DFT results

crystal  space group  case  theory  remark  net magnetization [μB/atom]  measured
Mn2ZnS3  Immm  (001) slab, 21.4 Å film  DFT-LDA  not the ground state  1.49  -
Fe2RuPb  Fm-3m  (110) slab, 8.7 Å film  DFT (PBEsol)  -  1.56  -
CrPS4  C2/m  -  DFT-LDA  -  0.50  -
half-Heusler MnCoSb  F-43m  (110) surface, 10.3 Å film  DFT (PBE)  -  1.01  -
RhCo  -  (001)-oriented film, about 8 Å thick ({10-11} on the underlying hexagonal axes)  DFT (r2SCAN)  -  1.42  -
MnPt3  -  (111)-oriented film, about 9 Å thick  DFT (r2SCAN)  -  1.18  -
VSn2S6  C2/m  -  PBE+D3(BJ)  -  0.11  -
GeCr2SiTe6  R3  -  DFT-LDA  -  0.60  -
tetragonal FeTe  -  two-dimensional crystal, 1 layer  rev-vdW-DF2  -  0.93  -
NiFe  Pmmn  -  DFT (r2SCAN)  -  1.71  Fe0.5Ni0.5 (alloy, Fm-3m): saturation moment per atom = 1.69 μB (experimental value quoted from Swartzendruber et al.)
Fe2CoAg  Pmmm  -  DFT (PBEsol)  -  1.75  -
TbLaTe6  Amm2  -  DFT (r2SCAN)  not the ground state  0.75  -
NiPt  R-3m  (10-10) surface, 4.7 Å film  DFT (PBE)  -  0.57  -
Co  Fm-3m  (111) slab, 16.0 Å film  DFT (PBE)  -  1.66  -
HfVO4  Cmmm  (100) slab, 9.8 Å film  DFT-LDA  -  0.17  -
Cu2Sb-type MnAlGe  P4/nmm  (100) surface, 7.7 Å film  DFT-LDA  -  0.86  -
MnNiZn2  P4/mmm  (110) slab, 7.4 Å film  DFT-LDA  -  0.64  -
cubic V4GaS8  -  (001) slab, 4.8 Å film  DFT (r2SCAN)  -  0.38  -
Sr3Fe2O5  Immm  (010) slab, 7.6 Å film  DFT (PBEsol)  -  0.60  -
Co3Ru  P63/mmc  -  DFT (r2SCAN)  -  1.40  -
FeCo5  P2/m  (001) surface, 6.0 Å film  DFT (PBEsol)  -  1.87  -
BaFe2Se3  Pnma  (001) surface, 8.9 Å film  DFT (r2SCAN)  not the ground state  1.11  -
Fe3Ni  Cmmm  -  optB86b-vdW  -  1.91  -
TiO2  -  (110)-oriented film, about 10 Å thick, with Se for the outermost O  HSE03  -  0.04  -